{"compound": "SrInGeH", "space_group": "P3m1, no. 156", "method": "HSE06", "calculated energy gap [eV]": 0.97}
{"compound": "NbVMo3", "space_group": "C2/c, no. 15", "system": "Ti_{Mo} (next to 7 Mo, 6 Nb and 1 V), 1 in 18", "method": "HSE06", "remark": "doubtful: it includes the strain energy of another functional's geometry", "substitution energy E_sub [eV]": 0.25}
{"compound": "Cd4Al6O12S", "space_group": "I-43m", "system": "neutral Al vacancy, 46-atom cell, from the pure elements", "method": "MACE-MPA-0 (machine-learned potential)", "formation energy E_f [eV]": 11.29}
{"compound": "Ti5In3", "space_group": "P6_3/mcm, no. 193", "method": "r2SCAN+D3(BJ)-ATM", "DOS within ~0.4 eV of E_F [states/eV per atom]": 1.065}
{"compound": "SiO2", "space_group": "P6322", "system": "Be substituting for Si, 1 in 12", "method": "DD-RSH-CAM", "M_tot per cell [Bohr magnetons]": 2}
{"compound": "Mg2LaPt", "space_group": "Cmcm, no. 63", "system": "Li_{Mg}, 1 in 12", "method": "HSE06", "DOS within ~0.4 eV of E_F [states/eV per atom]": 0.469}
{"compound": "Si2Te3S", "space_group": "P1, no. 1", "method": "HSE06+D3(BJ)", "calculated energy gap [eV]": 1.22}
{"compound": "CdClI", "space_group": "P2_1/m, no. 11", "method": "r2SCAN+D3(BJ)+SOC", "average volume per atom [Å³ per atom]": 31.8}
{"compound": "Sr2Rh5Zn5", "space_group": "Pmmm, no. 47", "method": "PBEsol", "DOS within ~0.4 eV of E_F [states/eV per atom]": 0.632}
{"compound": "scheelite-type YVO4", "space_group": "I41/a", "system": "La substituting for V, 1 in 4", "method": "PBEsol+U", "M_tot per cell [Bohr magnetons]": 2, "largest local magnetic moment (spin contribution) [Bohr magnetons]": 0.516}
{"compound": "Mn6Co2Al7Ge", "space_group": "P4mm, no. 99", "system": "far pair", "method": "r²SCAN", "minimum distance between the two germanium atoms [Å]": 3.865}
{"compound": "Ta2PdAl3", "space_group": "P6_3/mmc, no. 194", "system": "Al_{Pd}[0], 36-atom cell, from the pure elements", "method": "rMS-RPBEl", "remark": "doubtful: it includes the strain energy of another functional's geometry", "formation energy E_f [eV]": 1.72}
{"compound": "Li2MnTeO6", "space_group": "C2, no. 5", "system": "H_{i}[0], 30-atom cell", "method": "HSE06", "calculated maximum bandgap in the neighbourhood of the Fermi energy [eV]": 3.147, "calculated energy separation between the highest filled and lowest empty states [eV]": 3.147, "M_tot per cell [Bohr magnetons]": 10, "largest local magnetic moment (spin contribution) [Bohr magnetons]": 3.439}
{"compound": "BaRh3Ge2", "space_group": "P6/mmm", "method": "PBEsol+DMFT", "largest screened d-shell local moment in the paramagnetic phase [Bohr magnetons]": 0.019, "largest equal-time local magnetic moment of any d shell [Bohr magnetons]": 1.118}
{"compound": "GdPdSn", "space_group": "P-62m, no. 189", "method": "PBEsol", "a-axis lattice constant [Å]": 7.460, "length of lattice vector c [Å]": 4.007, "mass density [g/cm3]": 9.864, "⟨d_NN⟩ [Å]": 2.862, "mean nearest-neighbour (NN) distance of tin for a coordination number of 4 [Å]": 2.794}
{"compound": "Ti2Se3(10-11) surface", "space_group": "R-3c, no. 167", "system": "10.3 Å film", "method": "LDA", "DOS within ~0.2 eV of E_F [states/eV per atom]": 0.674}
{"compound": "Ga8P6AsSb", "space_group": "Amm2, no. 38", "system": "N_{P} (site 3 of 3), 5.56% N", "method": "HSE06", "calculated maximum bandgap in the neighbourhood of the Fermi energy [eV]": 0.886, "calculated energy separation between the highest filled and lowest empty states [eV]": 0.886}
{"compound": "Mo4GaGeC2", "space_group": "P-6m2, no. 187", "method": "PBEsol", "B_0 [GPa]": 218}
{"compound": "NbMo5CN5", "space_group": "Pm, no. 6", "method": "r²SCAN", "DOS within ~0.4 eV of E_F [states/eV per atom]": 0.430}
{"compound": "CuAuF5", "space_group": "C2/c", "system": "neutral F vacancy (next to 1 Au), 28-atom cell, from the pure elements", "method": "r²SCAN", "remark": "doubtful: it includes the strain energy of another functional's geometry", "formation energy E_f [eV]": 2.29}
{"compound": "pseudo-hollandite TlCr5Se8", "system": "Va_{Se}[0] (site 4 of 4), 28-atom cell", "method": "CAM-B3LYP", "calculated maximum bandgap in the neighbourhood of the Fermi energy [eV]": 2.783, "calculated energy separation between the highest filled and lowest empty states [eV]": 2.783, "M_tot per cell [Bohr magnetons]": 32, "largest local magnetic moment (spin contribution) [Bohr magnetons]": 3.623}
{"compound": "ZnWO4", "space_group": "P2/c", "system": "Bi substituting for W, 1 in 8", "method": "r²SCAN", "a-axis lattice constant [Å]": 4.689, "b [Å]": 5.742, "length of lattice vector c [Å]": 4.945, "average nearest-neighbor distance at the 6-coordinate dopant site [Å]": 2.106, "volume change per atom [%]": 1.278}
{"compound": "BiGaTeO6", "space_group": "P312, no. 149", "system": "Al_{Ga}, 1 in 6", "method": "DD-PBE0", "calculated maximum bandgap in the neighbourhood of the Fermi energy [eV]": 4.039, "calculated energy separation between the highest filled and lowest empty states [eV]": 4.039, "measured": "undoped BiGaTeO6 (P312): band gap 3.49 eV (298 K, UV-vis diffuse reflectance)"}
{"compound": "MnSeF", "space_group": "P3m1, no. 156", "system": "nanosheet, 3 layers", "method": "LDA+U", "DOS within ~0.2 eV of E_F [states/eV per atom]": 0.394, "spin polarisation of the electronic states near the Fermi level [%]": 60.65, "largest local magnetic moment (spin contribution) [Bohr magnetons]": 4.302}